DFT results

According to DFT-PBEsol, GeIn2Li2S6 (Cc, #9) has an E_f of -0.78 eV/atom.
At the r2SCAN+D4 level, Zr5Sn3 (P63/mcm) shows an E_f of -0.65 eV/atom. In experiments on it, the formation enthalpy is -569.6 kJ/mol, or -0.7379 eV/atom (direct synthesis calorimetry).
According to optB88-vdW, GaHfPd2 (Fm-3m, #225) has an E_f of -0.71 eV/atom.
According to DFT-r2SCAN, trinickel boride (Pnma, #62) has an E_f of -0.24 eV/atom. Measurements on it find a formation enthalpy of -88.9 kJ/mol (orthorhombic, 298 K).
According to revPBE+D3, C15 Fe2Lu has an E_f of -0.19 eV/atom.
At the PET-OMat (a learned potential that was trained on PBE), at its own relaxed structure and not DFT's level, sodium hydride (Fm-3m, #225) shows an E_f of -0.20 eV/atom. Measurements on it find a formation enthalpy of -56 kJ/mol (298 K, calorimetry).
According to RPBE, rock-salt silver(I) bromide has an E_f of -0.32 eV/atom. In experiments on it, the formation enthalpy is -100.37 kJ/mol (298 K).
According to B3LYP, TbFeO3 (Pnma) has an E_f of -2.84 eV/atom. Measurements on TbFeO3 (Pnma) find a formation enthalpy of -1372 kJ/mol, or -2.845 eV/atom (298.15 K, solid-state electrochemical cells and DSC).